TaMn2 Laves phase: calculated and measured properties

### Debye temperature
| source | value | notes |
|---|---|---|
| r²SCAN | 430 K | calculated |
| expt. | 370 K | polycrystal, calorimetric, low-temperature |

### Lattice constant a
| source | value | notes |
|---|---|---|
| r²SCAN+D3 | 4.935 Å | calculated |
| GGA-PBEsol | 4.747 Å | calculated |
| GGA-PBE | 4.807 Å | calculated |
| optB86b-vdW | 4.77 Å | calculated |
| BEEF-vdW | 4.829 Å | calculated |
| OFR2 | 4.774 Å | calculated |
| vdW-DF2 | 4.894 Å | calculated |
| r²SCAN+rVV10 | 4.94 Å | calculated |
| LDA | 4.706 Å | calculated |
| r²SCAN | 4.971 Å | calculated |
| BLYP | 4.861 Å | calculated |
| revTPSS | 4.763 Å | calculated |
| revPBE | 4.836 Å | calculated |
| vdW-DF-cx | 4.754 Å | calculated |
| expt. | 4.852 Å | MgZn2 type (C14) |
| expt. | 4.86 Å | MgZn2 type (C14) |

### Formation energy
| source | value | notes |
|---|---|---|
| BEEF-vdW | -0.227 eV/atom | calculated |
| PBE+D3 | -0.274 eV/atom | calculated |
| r²SCAN | -0.095 eV/atom | calculated |
| B3LYP | 0.095 eV/atom | calculated |
| revPBE+D3 | -0.273 eV/atom | calculated |
| BLYP | -0.189 eV/atom | calculated |
| GGA-PBEsol | -0.273 eV/atom | calculated |
| rVV10 | -0.27 eV/atom | calculated |
| SCAN | -0.071 eV/atom | calculated |
| revTPSS | -0.25 eV/atom | calculated |
| HSE06 | 0.163 eV/atom | calculated |
| PET-OMATPES (a learned potential that was trained on r²SCAN), at its own relaxed structure and not DFT's | -0.14 eV/atom | calculated |
| BEEF-vdW, with its ensemble's spread | -0.227 eV/atom | calculated |
| PBE0 | 0.14 eV/atom | calculated |
| expt. | -43 kJ/mol, or -0.15 eV per atom | formation enthalpy, give or take 0.026, by direct synthesis calorimetry |

### Lattice constant c
| source | value | notes |
|---|---|---|
| rVV10 | 7.959 Å | calculated |
| r²SCAN+D4 | 7.969 Å | calculated |
| SCAN | 7.923 Å | calculated |
| r²SCAN | 7.986 Å | calculated |
| GGA-PBEsol | 7.792 Å | calculated |
| r²SCAN+D3 | 7.946 Å | calculated |
| GGA-PBE | 7.925 Å | calculated |
| BEEF-vdW | 7.953 Å | calculated |
| rev-vdW-DF2 | 7.863 Å | calculated |
| vdW-DF2 | 8.072 Å | calculated |
| LDA | 7.731 Å | calculated |
| revTPSS | 7.852 Å | calculated |
| optB86b-vdW | 7.859 Å | calculated |
| optB88-vdW | 7.903 Å | calculated |
| expt. | 7.95 Å | C14 |
| expt. | 7.96 Å | C14 |
| expt. | 7.947 Å | MgZn2 type (C14) |

### Volume
| source | value | notes |
|---|---|---|
| r²SCAN | 14.25 Å³/atom | calculated |
| HSE06 | 16.02 Å³/atom | calculated |
| PBE+D3 | 12.88 Å³/atom | calculated |
| rVV10 | 13.41 Å³/atom | calculated |
| vdW-DF3-opt2 | 12.9 Å³/atom | calculated |
| optB86b-vdW | 12.91 Å³/atom | calculated |
| GGA-PBE | 13.16 Å³/atom | calculated |
| B3LYP | 15.96 Å³/atom | calculated |
| SevenNet-l3i5 (machine-learned potential) | 13.16 Å³/atom | calculated |
| LDA | 12.36 Å³/atom | calculated |
| GGA-PBEsol | 12.67 Å³/atom | calculated |
| PBE0 | 16.01 Å³/atom | calculated |
| BEEF-vdW | 13.39 Å³/atom | calculated |
| r²SCAN0 | 16.44 Å³/atom | calculated |
| expt. | 13.26 Å³/atom | diffraction |